crystal; space group; method; high-frequency dielectric constant ε∞ (r2SCAN); expt.
triclinic K₁₂PdTi₁₁S₃₀; P1, no. 1; DFT-r2SCAN; 6.59; -
monoclinic Ti₂RuIr₂GeSi; Cc, no. 9; DFT-r2SCAN; 24.62; -
monoclinic KAcN₂H₂; Cm, no. 8; DFT-r2SCAN; 4.15; -
tetragonal Sr₄Bi₂Se; I4̄2d, no. 122; DFT-r2SCAN; 8.28; -
alpha-Bi₂O₂(SeO₃); -; DFT-r2SCAN; 4.78; -
orthorhombic KNaB₂Te₂O₁₀; Pna2₁, no. 33; DFT-r2SCAN; 3.17; -
orthorhombic AlV₂O₆(OH); Cmmm, no. 65; DFT-r2SCAN; 2.76; -
orthorhombic zinc metavanadate (ZnV₂O₆); Cmce, no. 64; DFT-r2SCAN; 4.48; -
tetragonal LuBiO₄; P4/nbm, no. 125; DFT-r2SCAN; 5.75; -
Sn4Nb8W5O39; P4; DFT-r2SCAN; 5.79; -
triclinic Sb₃AtI₉Br₅Cl₁₈; P1, no. 1; DFT-r2SCAN; 4.67; -
monoclinic Sc₂TeSe₂; C2, no. 5; DFT-r2SCAN; 9.93; -
monoclinic Ca₄H₅(NH)(NH₂); Cm, no. 8; DFT-r2SCAN; 3.61; -
YF3; P-3c1; DFT-r2SCAN; 2.65; YF3 (Pnma): electronic permittivity 2.453 (along c, 295 K, polarized infrared reflectance)
orthorhombic silver tricyanomethanide (AgC₄N₃); Ima2, no. 46; DFT-r2SCAN; 3.34; -
LiCa3YMg3SeS7; Pm; DFT-r2SCAN; 4.38; -